Hf₈CoRhZn₂ (I4/mmm)
functional: PBEsol
enthalpy of mixing ΔH_mix from the P4/mmm end members Hf₄RhZn and Hf₄CoZn: 6.715 meV/atom
Poisson's ratio ν_H in the Hill approximation: 0.308
polycrystalline longitudinal elastic wave velocity v_l: 4.041 km s⁻¹
polycrystalline shear wave velocity: 2.130 km s⁻¹
Debye characteristic temperature from elastic data: 268.9 K

Ag₂ZnGa (Cmmm)
functional: r2SCAN
mean atomic volume: 16.2 Å^3/atom

MgLa₂SiO₆ (I4/m), -2.4% biaxial strain in the (001) plane
functional: HSE06
mean atomic volume: 10.6 Å^3/atom

Ca₆HfS₈ (Fm3̄m)
functional: PBEsol
direction-averaged hole mass m_h (harmonic mean): 0.601 mₑ
G_H: 36.67 GPa
modulus of elasticity (Hill average): 89.96 GPa
stiffness matrix element C11: 119.5 GPa
stiffness matrix element C12: 22.48 GPa

Y4ScAlN6 (C2/m)
functional: PBEsol
mean atomic volume: 12.9 Å^3/atom

calcium pyrotantalate (Ca₂Ta₂O₇) (C2/m)
functional: PBEsol
mean high-frequency relative permittivity: 3.433
zero-frequency electronic refractive index (directional average): 1.853

rubidium aluminate (RbAlO₂) (I4̄2d)
functional: PBEsol
mean atomic volume: 15.3 Å^3/atom
experiment: RbAlO2 (Fd-3m): volume 15.47 Å³/atom (diffraction)

Y₂NS (R3m)
functional: PET-OMat-S (machine-learned potential)
mean atomic volume: 18.0 Å^3/atom